First-principles data

Q: What does DFT-r2SCAN give for rhombohedral Bi2Nb3 (R-3m, No. 166)?
A: The volume is 22.4 Å³ per atom.

Q: What does DFT-PBE give for L12 Pt3Fe (Pm-3m, No. 221)?
A: The volume is 14.9 Å³ per atom.
Experimentally, Pt3Fe (Pm-3m) has a volume of 14.42 Å³/atom (diffraction).